Simulation summary

rhombohedral AsBGaN in R3m, #160; PET-MAD-S 1.6 (machine-learned potential); heat of formation -0.35 eV per atom
rhombohedral PbSiSn$_{2}$ in R3m, #160; RPBE; second-order elastic constant C$_{33}$ 68.25 GPa; second-order elastic constant C$_{44}$ 18.52 GPa; ν (Hill average) 0.254; longitudinal sound velocity v$_{l}$ (polycrystalline) 3.336 km s⁻¹; polycrystalline transverse sound velocity 1.916 km s⁻¹; Debye temperature from elastic wave velocities 192.9 K
zinc-blende GaAs in F-43m, -4.5% uniaxial strain along [111]; bond-order (force field); mean atomic volume 22.2 Å³ per atom [expt.: unstrained GaAs (F-43m): volume = 22.59 Å³/atom (diffraction)]
orthorhombic CHf$_{2}$N$_{2}$Ti in Imm2, #44, +1.5% biaxial strain in the (001) plane; DFT-PBEsol; density of states within about 0.2 eV of the Fermi energy 0.318 states/eV per atom; elastic strain energy 8.346 meV atom⁻¹; avg. in-plane stress (+ = tension) 8.381 GPa
monoclinic CuMnSe$_{7}$V$_{2}$ in C2, #5; PET-OMat-S (machine-learned potential); Hill-averaged shear modulus G$_{H}$ 9.54 GPa; aggregate Young's modulus Y (VRH) 26.31 GPa
tetragonal C$_{5}$Mo$_{2}$NbZr$_{2}$ in I4/mmm, #139; DFT-PBE; heat of formation -0.42 eV per atom
tetragonal F$_{4}$Pb in I4/mmm, #139, on the lattice of SnF4; r2SCAN+rVV10; calculated band gap 2.34 eV
Cu; SCAN; density of states within about 0.2 eV of the Fermi energy 0.284 states/eV per atom; avg. Fermi velocity v$_{F}$ 11.44 10⁵ m/s
t-HfO$_{2}$, -1.5% biaxial strain in the (110) plane; TASK; calculated minimum vertical band gap 5.971 eV [expt.: unstrained HfO2 (phase not stated): smallest direct gap = 5.9 eV]
monoclinic C$_{3}$GeSi$_{3}$Sn in Pm, #6, +1.5% uniaxial strain along [001]; DFT-PBE; mean atomic volume 14.4 Å³ per atom
anatase-type O$_{2}$Zr in I4$_{1}$/amd, #141, +2% biaxial strain in the (001) plane; DFT-PBEsol; elastic strain energy 8.732 meV atom⁻¹; avg. in-plane stress (+ = tension) 5.089 GPa
trigonal AlInN$_{2}$ in P3m1, #156; GLLB-SC; harmonic mean of the directional hole effective masses 0.586 m₀
tetragonal CaCdFP in P4/nmm, #129; PET-MAD-S 1.6 (machine-learned potential); bulk modulus 62 GPa
TiSiO4 in P2/c, at 8 GPa; MS2; mean atomic volume 9.6 Å³ per atom
BiI3 in C2/m; HSE06@PBE; calculated band gap 2.92 eV [expt.: BiI3 (R-3): optical gap = 1.68 eV (UV-Vis)]
orthorhombic B$_{3}$N$_{2}$P in Imm2, #44; DFT-PBE; softest optical mode frequency at q = 0 (negative if unstable) 367.6 1/cm
cubic TaZn$_{3}$ in Pm-3m, #221; PET-OMat-S (machine-learned potential); softest optical mode frequency at q = 0 (negative if unstable) 135.0 1/cm
Hf3GeO8 in P-43m, +1% biaxial strain in the (111) plane; SevenNet-l3i5 (machine-learned potential); mean atomic volume 10.9 Å³ per atom
ZrSe2 in I41/amd; DFT (r2SCAN); ΔE relative to P21/c 37.55 meV atom⁻¹
PbSi in P63mc; PET-OMAD-S (machine-learned potential); ΔE relative to I-4m2 -48.48 meV atom⁻¹
HfZrSn2S8 in C2/m, +0.5% uniaxial strain along [010]; DFT-PBEsol (remark: doubtful: the gap is so narrow that the bands may be inverted); harmonic mean of the directional hole effective masses 0.657 m₀
ZrTi3O8 in C222; GFN1-xTB (tight binding); mean atomic volume 10.8 Å³ per atom
Pb2STe in R-3m; DFT-PBE (remark: doubtful: it includes the strain energy of another functional's geometry); heat of formation -0.44 eV per atom
L12 NbRu3 in Pm-3m, at 5 GPa; MACE-MPA-0 (machine-learned potential) (remark: without LO-TO splitting); highest-frequency Γ mode without LO–TO splitting 173 1/cm